1. chalcopyrite-type zinc tin antimonide, (110) facet, 4.5-Å-thick slab: GGA-PBE ionization energy 4.8 eV
2. 2H-indium arsenide, (10-10) facet, 11.2-Å-thick slab: r²SCAN ionization energy 5.1 eV; vs observed: InAs (F-43m): ionisation energy = 5.3 eV (photoemission threshold)
3. LaSi2TaO8 (I-4m2), (100) facet, 6.9-Å-thick slab: PW91 ionization energy 7.2 eV
4. CaCd2C3N6 (C2/m), (010) facet, 5.3-Å-thick slab: GGA-PBEsol ionization energy 5.3 eV
5. Ga5As3Sb2 (Cm), (010) facet, 6.3-Å-thick slab: GGA-PBE ionization energy 4.8 eV
6. PbS (P63mc), (10-10) surface, 10.7 Å film: LDA ionization energy 5.2 eV; vs observed: PbS (Fm-3m): ionisation energy = 5 eV (photoemission threshold)
7. arsenic(III) sulfide, 2D sheet: HSE06@PBE ionization energy 6.3 eV
8. Na3Li3Sb2 (P3m1), (11-20) facet, 7.6-Å-thick slab: GGA-PBE ionization energy 3.3 eV
9. zinc-blende cadmium sulphide, (110) facet, 10.3-Å-thick slab: HSE ionization energy 6.6 eV; vs observed: CdS (phase not stated): ionisation energy = 6.7 eV (single crystal, (110) face, 1x1 surface)
10. cobalt trifluoride (R-3c), (10-10) facet, 5.9-Å-thick slab: GGA-PBE (remark: not the ground state) ionization energy 7.9 eV
11. θ-aluminum oxide, (100) facet, 5.8-Å-thick slab: LDA ionization energy 7.4 eV
12. AlGaN2, 2D sheet: GGA-PBE ionization energy 5.3 eV
13. InGa3Se2S2 (Pm), 2D sheet, 2-layer stack: PBE+D3(BJ) ionization energy 5.7 eV
14. CuPt-ordered In2AsSb, (11-20) facet, 11.1-Å-thick slab: r²SCAN ionization energy 4.9 eV
15. rhombohedral antimony triselenide (R-3m), 2D sheet, 2-layer stack: rev-vdW-DF2 ionization energy 5.4 eV; vs observed: Sb2Se3 (orthorhombic, Pbnm setting, Pnma): ionisation energy = 5.13 eV ((100) face, XPS valence band edge and secondary electron cut-off)
16. orthorhombic CsAgCl2, (001) facet, 5.8-Å-thick slab: HSE06@PBE ionization energy 6.6 eV
17. tetragonal hafnia, (100) facet, 5.4-Å-thick slab: RPBE ionization energy 4.6 eV
18. Al2InGaSe4, sheet: HSE (remark: doubtful) ionization energy 6.4 eV
19. CdI2-type germanium diiodide, 2D sheet, thickness 1 layer: rev-vdW-DF2 ionization energy 6.0 eV
20. strontium telluride, (001)-oriented film, roughly 13 angstroms thick: LAK ionization energy 4.8 eV
21. In3GaN4 (R3m), (11-20) surface, 3.4 Å film: GGA-PBEsol ionization energy 5.6 eV
22. Hg2SeTe (P3m1), (11-20) facet, 4.4-Å-thick slab: LDA ionization energy 5.4 eV
23. BaAg2TiSe4 (I222), (010) facet, 3.7-Å-thick slab: GGA-PBE ionization energy 5.6 eV
24. HfPtS4 (P2/m), 2D sheet, 2-layer stack: GGA-PBEsol (remark: doubtful: the cells may differ in a second way, such as a distortion that only some of them made, so their differences needn't come from the stated change) ionization energy 6.2 eV